- Ru3NiPt2Al6(010) slab (space group Cmmm), film thickness 12.8 Å: r²SCAN E_vac − EF 4.87 eV
- ordered Si0.5Ge0.25Sn0.25(11-20) slab (space group R3m), hydrogen-terminated film, 10.3 Å thick: r²SCAN IP 4.63 eV
- fluorite CdF2: PBEsol average high-frequency dielectric constant 2.867, long-wavelength index of refraction (isotropic average) 1.693, extraordinary minus ordinary refractive index 0.000 [experimental value: electronic permittivity = 2.4 (fluorite, 80 K), refractive index = 1.56 (C1 (fluorite), at 589 nm)]
- 3R-MoSe2 (space group R3m): LDA (remark: doubtful: it includes the strain energy of another functional's geometry) formation enthalpy -0.72 eV/atom [experimental value: MoSe2 (P63/mmc): formation enthalpy = -234.4 kJ/mol (298 K, fluorine combustion calorimetry)]
- ordered Ge0.5SiSn0.5C (space group P3m1), point defect Ga_{Ge}, dopant: Ga, 11.1%: r²SCAN mean density of states in a window of roughly ±0.4 eV centred on EF 0.097 states/eV per atom
- MgBi2O6 (space group Pmn2_1): PBEsol B0 92 GPa
- Zr3Ge3N8 (space group R3), point defect Hf_{Zr}, substituted fraction x = 1/6: HSE06@PBE calculated width of the largest electronic gap close to EF 3.417 eV, calculated highest occupied to lowest unoccupied eigenvalue gap 3.417 eV
- WGeSi (space group Cmcm), (001) surface, 7.0 Å film: PBE mean density of states in a window of roughly ±0.2 eV centred on EF 0.615 states/eV per atom
- BiSb3SeTe5, point defect Va_{Te}^{0} (site 2 of 5) in a sheet, 20-atom cell, μi = μi(pure element): PBEsol defect formation energy 1.26 eV
- rutile GeO2 (space group P42/mnm), (100) surface, 9.0 Å film: PBE+D3(BJ) (remark: doubtful: it includes the strain energy of another functional's geometry) γ_surf 1.17 J m-2
- B27 FeB: PET-OMat-S (machine-learned potential) volume per atom 8.0 A^3/atom [experimental value: volume = 8.23 Å³/atom (300 K, diffraction)]
- SnS2(001) slab (space group Fd-3m), film thickness 7.9 Å: PW91 conduction band minimum below the vacuum level 5.06 eV [experimental value: SnS2 (2H polytype, hexagonal layered, P-3m1): electron affinity = 4.16 eV (single crystal, (001) face, 300 K, IPES and XPS secondary electron cut-off)]